{"compound": "cubic Co2FeAl", "space_group": "Fm-3m", "method": "DFT (PBE)", "largest spin moment on one atom [μB]": 2.740, "Poisson's ratio (Hill average)": 0.273, "longitudinal speed of sound in a polycrystal [km/s]": 6.701, "transverse speed of sound in a polycrystal [km/s]": 3.744, "elastic Debye temperature [K]": 548.9, "experimental value": "CoFe0.5Al0.5 (Pm-3m): ordered moment 2.68 μB (film, 10 nm, for Fe, 300 K, XMCD sum rules)"}
{"compound": "hcp elemental ruthenium", "space_group": "P63/mmc", "system": "at 5 GPa", "method": "AM05", "density of states within about 0.2 eV of the Fermi level [states/eV per atom]": 0.772, "mean Fermi velocity [10⁵ m/s]": 6.713}
{"compound": "orthorhombic Mo3ReS8", "space_group": "Pmm2", "system": "-1.5% uniaxial strain along [100]", "method": "GFN1-xTB (tight binding)", "remark": "doubtful: it relaxed to a cell whose proportions differ from the given one's by over 8%", "density of states within about 0.4 eV of the Fermi level [states/eV per atom]": 0.235, "energy relative to the unstrained cell [meV/atom]": 1.366, "uniaxial stress, positive in tension [GPa]": -1.681}
{"compound": "Bi2TaSbO8", "space_group": "Cm", "method": "SevenNet-0 (machine-learned potential)", "bulk modulus [GPa]": 80}
{"compound": "orthorhombic TaNbV2O10", "space_group": "Amm2", "system": "+1% biaxial strain in the (001) plane", "method": "DFT (PBE)", "lattice constant a [Å]": 7.033, "lattice constant b [Å]": 7.060, "lattice constant c [Å]": 9.083, "density [g/cm³]": 3.945, "mean distance to the nearest neighbour [Å]": 1.778, "shortest distance from O to its first shell of neighbours [Å]": 1.711}
{"compound": "orthorhombic BN (boron nitride)", "space_group": "Fmm2", "system": "+1.5% biaxial strain in the (010) plane", "method": "GFN1-xTB (tight binding)", "remark": "without LO-TO splitting", "top optical phonon [cm-1]": 1168, "experimental value": "unstrained BN (hexagonal layered (h-BN), P63/mmc): highest zone-centre phonon 1365 cm⁻¹ (powder, Raman spectroscopy)"}
{"compound": "tetragonal LaNbO4 (lanthanum orthoniobate)", "space_group": "P-4m2", "method": "DFT (PBEsol)", "theoretical smallest direct gap [eV]": 2.056, "experimental value": "LaNbO4 (monoclinic fergusonite, C2/c): band gap 4.35 eV (powder, UV-vis diffuse reflectance)"}
{"compound": "tetragonal YSc2InN4", "space_group": "P4/mmm", "method": "SevenNet-0 (machine-learned potential)", "elastic constant C44 [GPa]": 94.56}
{"compound": "tetragonal Lu2MgSnO6", "space_group": "P4/mmm", "method": "MACE-MPA-0 (machine-learned potential)", "volume [Å³/atom]": 12.2}
{"compound": "orthorhombic HfWSiPd", "space_group": "Pmmm", "method": "PET-OMAD-S (machine-learned potential)", "energy of formation [eV/atom]": -0.36}
{"compound": "tetragonal Cu3Zn2S5", "space_group": "I4/mmm", "method": "SevenNet-l3i5 (machine-learned potential)", "remark": "without LO-TO splitting", "top optical phonon [cm-1]": 225}
{"compound": "HfZrNb2O8", "space_group": "C222", "method": "SCAN", "remark": "doubtful", "density of states within about 0.4 eV of the Fermi level [states/eV per atom]": 0.497}